First-principles data

Crystal	Space group	Case	Method	Remark	Result	experimental value
rocksalt lithium chloride	-	(1 1 0) facet, film 7.2 angstroms in thickness	optB88-vdW	-	electron affinity χ 1.57 eV	-
vacancy-ordered double perovskite rubidium hexabromostannate	-	(1 1 1) facet, film 6.1 angstroms in thickness	PBEsol	-	ionisation energy 6.38 eV	-
WSeS	P-6m2	Te substituting for S, 1 in 8	rev-vdW-DF2	doubtful: it includes the strain energy of another functional's geometry	ΔE_sub 1.62 eV	-
LiIrGa2	I4/mmm	neutral Ir-on-Li antisite, under +1.5% of biaxial strain in the (001) plane, 32-atom cell, from the pure elements	SCAN	doubtful: it includes the strain energy of another functional's geometry	ΔEf 0.94 eV	-
Si6CGe5	P3m1	neutral vacancy on the Ge sublattice (V_Ge) (site 1 of 5), 36 atoms/cell	optB86b-vdW	-	density of states N(E) averaged over approximately EF ± 0.4 eV 0.219 states/eV per atom	-
Ag2ReCl6	R-3	two-dimensional crystal, 2 layers thick	r2SCAN	-	electron affinity χ 5.22 eV	-
HfSSe	C2/m	-	r²SCAN+rVV10	-	electron band mass 0.59 m₀	-
ThPd	Pnma	(001) surface, 5.8 Å film	r2SCAN	-	work function Φ 2.92 eV	-
ordered CoGe0.25Si0.75	R3	Pt at the Co position (Pt_Co) (next to 6 Co, 1 Ge and 6 Si), 1 out of 16	PBE	-	cell parameter a 6.370 Å; unit-cell parameter c 7.889 Å; average of the 13 shortest interatomic distances from the doping site 2.650 Å; volumetric strain based on volume per atom 1.988 %	-
2H-tantalum disulfide	-	two-dimensional crystal, 1L	optB86b-vdW	-	work function Φ 6.06 eV	TaS2 (P63/mmc): work function 5.6 eV
ordered Ge0.25Sn0.5Si0.25O2	P2/m	-	r2SCAN	-	compression modulus 243 GPa	-
manganese phosphorus trisulfide (MnPS3)	C2/m	two-dimensional crystal, 1L	PBE	not the ground state	net magnetic moment μ 1.00 μ_B/atom	-